Computed values

Crystal & Space group & Method & Atomic volume [Å^3/atom] & experimental value \\
\hline
Rb2ThF6 & P-62m & r²SCAN & 17.3 & volume 17.29 Å³/atom (diffraction) \\
OsMgSi & No. 62 & GGA-PBEsol & 14.7 & - \\
NeWS2 & P-6m2 & r²SCAN+D4 & 19.3 & - \\
Sc5Li4Po6Te4 & No. 164 & r²SCAN+rVV10 & 27.7 & - \\
Pr4Zn2P2O5 & P63mc & r²SCAN & 17.4 & - \\
NiCuZn & P3112 & r²SCAN & 11.6 & - \\
CaC6 & R-3m & r²SCAN+rVV10 & 10.3 & - \\
Ba3CsSi4 & No. 11 & GGA-PBE & 33.5 & - \\
HfPd2Zn & I4/mmm & r²SCAN & 15.8 & - \\
TlPO4 & Cmcm & r²SCAN+rVV10 & 12.9 & volume 12.73 Å³/atom (diffraction) \\
Nb2MgB6 & No. 191 & r²SCAN & 9.4 & - \\
Ni12DyB6 & No. 166 & r²SCAN & 9.8 & - \\
benitoite-type BaSi4O9 & - & r²SCAN & 12.3 & - \\
Cu2Th & No. 191 & GGA-PBE & 19.5 & volume 19.29 Å³/atom (diffraction) \\
Na3BO3 & P63/m & r²SCAN & 12.1 & Na3BO3 (P21/c): volume 12.18 Å³/atom (diffraction) \\
NaY2GaSe4 & C2/m & r²SCAN+rVV10 & 25.6 & - \\